DFT results

Crystal & Space group & System & Theory & Remark & Result & experiment \\
\hline
Hf5InN6 & C2/m & - & LDA & - & computed bandgap energy 0.0 eV & - \\
divanadium pentasulfide (V₂S₅) & No. 139 & - & RPBE & - & mean density of states in a window of roughly ±0.2 eV centred on EF 0.645 states/eV per atom & - \\
HfZr₂S₆ (hafnium zirconium sulfide) & No. 164 & - & r2SCAN+D3(BJ) & - & computed Eg (direct) 1.810 eV & - \\
BiNb₂Ge₂Sb & No. 99 & +0.8% biaxial strain in the (100) plane & LDA & - & mean density of states in a window of roughly ±0.2 eV centred on EF 0.289 states/eV per atom & - \\
Sc₂InAlN₄ (scandium indium aluminum nitride) & No. 119 & -0.8% biaxial strain in the (100) plane & GW (G0W0@PBEsol) & - & computed bandgap energy 2.7 eV & - \\
LiAsSe2 & C2/m & started as P-1 & HSE06 & - & computed bandgap energy 0.2 eV & LiAsSe2 (Cc): band gap = 1.11 eV (powder) \\
Mn₃SnN (manganese tin nitride) & No. 166 & - & PBE & - & mean density of states in a window of roughly ±0.4 eV centred on EF 0.678 states/eV per atom; maximum site-projected spin moment 2.636 Bohr magnetons & Mn3SnN (Pm-3m): ordered moment = 2.5 μB (powder, for Mn, 250 K, neutron diffraction) \\
tulameenite (FePt₂Cu) & - & - & rSCAN & not the ground state & mean density of states in a window of roughly ±0.2 eV centred on EF 0.626 states/eV per atom; average electron speed at the Fermi level 4.159 10⁵ m/s; spin polarization P close to the Fermi level -56.29 %; maximum site-projected spin moment 3.395 Bohr magnetons & - \\